Formula & Symmetry & System & Functional & Remark & Result & expt. \\
\hline
langasite-type Ba$_3$Ga$_3$NbO$_{14}$Si$_2$ & - & H at the O position (site 1 of 3), doped with 3.57% hydrogen & DFT-r2SCAN & doubtful: a missing or small moment may come from starting with too little spin, or none & calculated largest spacing between adjacent energy levels near the Fermi level 4.184 eV; calculated HOMO-LUMO gap 0.000 eV & - \\
ordered Cd$_{0.25}$Zn$_{0.75}$Te & R3m, rhombohedral & - & DFT-r2SCAN & - & calculated largest spacing between adjacent energy levels near the Fermi level 1.396 eV; calculated HOMO-LUMO gap 1.396 eV & - \\
AlO$_6$ScY$_2$ & C2/m, monoclinic & Cl at the O position (3-fold site), sublattice concentration 1/36 & DFT-HSE06 & - & calculated largest spacing between adjacent energy levels near the Fermi level 4.518 eV; calculated HOMO-LUMO gap 1.286 eV; total spin moment per cell 1 μB; largest single-site spin moment (m$_{max}$) 0.098 μB & - \\
ordered Sn$_{0.0625}$Si$_{0.4375}$Ge$_{0.5}$ & P3m1, trigonal & neutral O in an interstitial position, 32-atom simulation cell & PBE0 & - & calculated largest spacing between adjacent energy levels near the Fermi level 1.426 eV; calculated HOMO-LUMO gap 1.426 eV & - \\
rutile GeO$_2$ & - & Au at the Ge position, sublattice concentration 1/8 & DFT-HSE06 & doubtful & calculated largest spacing between adjacent energy levels near the Fermi level 1.449 eV; total spin moment per cell 0.000 μB; largest single-site spin moment (m$_{max}$) 0.000 μB & undoped GeO2 (rutile, P42/mnm): band gap = 4.68 eV (10 K, optical absorption) \\
ordered Rb₀.₅K₀.₅CaSb & P4mm, No. 99 & substitutional Ba impurity at the Rb site (BaRb), 1 in 4 & r2SCAN0 & doubtful & calculated largest spacing between adjacent energy levels near the Fermi level 2.348 eV; total spin moment per cell 0.250 μB; largest single-site spin moment (m$_{max}$) 0.010 μB & - \\
Li2PdTeO6 & R3 & As substituting for Te, 1 in 4 & DD-r2SCANH & - & calculated largest spacing between adjacent energy levels near the Fermi level 2.911 eV; calculated HOMO-LUMO gap 0.922 eV; total spin moment per cell 1 μB; largest single-site spin moment (m$_{max}$) 0.130 μB & - \\
Cu2InAlSSe3 & P1 & neutral S vacancy, 40-atom cell & WC & - & calculated largest spacing between adjacent energy levels near the Fermi level 0.687 eV; calculated HOMO-LUMO gap 0.687 eV & - \\
beta-K2SO4-type Ba$_2$O$_4$Si & - & Ge at the Si position, sublattice concentration 1/4 & DFT-HSE06 & - & calculated largest spacing between adjacent energy levels near the Fermi level 6.211 eV; calculated HOMO-LUMO gap 6.211 eV & - \\
M-O$_4$TaY & C2/c, monoclinic & vanadium at the Ta position, sublattice concentration 1/4 & r2SCANh & - & calculated largest spacing between adjacent energy levels near the Fermi level 4.047 eV; calculated HOMO-LUMO gap 4.047 eV & undoped O4TaY (C2/c): optical gap = 5.0 eV (single crystal, absorption edge from Tauc plots of polarized transmittance) \\
O$_4$SrW & C2/c, monoclinic & - & DFT-PBEsol & - & calculated largest spacing between adjacent energy levels near the Fermi level 4.341 eV; calculated HOMO-LUMO gap 4.341 eV & - \\
Rb2GeCl4Br2 & I4/mmm & Se substituting for Cl, 1 in 16 & DFT-HSE06 & - & calculated largest spacing between adjacent energy levels near the Fermi level 1.706 eV; calculated HOMO-LUMO gap 1.706 eV; total spin moment per cell 1 μB; largest single-site spin moment (m$_{max}$) 0.538 μB & - \\
α-AgMgSb & - & - & revM06 & - & calculated largest spacing between adjacent energy levels near the Fermi level 1.731 eV; calculated HOMO-LUMO gap 1.731 eV & band gap = 0.16 eV (estimate from experiment) \\
Cd₃SSeTe & #9 & bismuth on the tellurium site, 1 in 6 & DD-RSH-CAM & doubtful: the run may have ended in a false, metastable or unconverged electronic or spin state & calculated largest spacing between adjacent energy levels near the Fermi level 0.444 eV; calculated HOMO-LUMO gap 0.000 eV; total spin moment per cell 0.000 μB; largest single-site spin moment (m$_{max}$) 0.000 μB & - \\
LiNbFeSn & F-43m & Os substituting for Fe, 1 in 8 & DFT-PBEsol & - & calculated largest spacing between adjacent energy levels near the Fermi level 0.568 eV; calculated HOMO-LUMO gap 0.568 eV & - \\
ordered CdSe$_{0.5}$Te$_{0.5}$ & Pmm2, orthorhombic & - & RS-DDH & - & calculated largest spacing between adjacent energy levels near the Fermi level 1.321 eV; calculated HOMO-LUMO gap 1.321 eV & - \\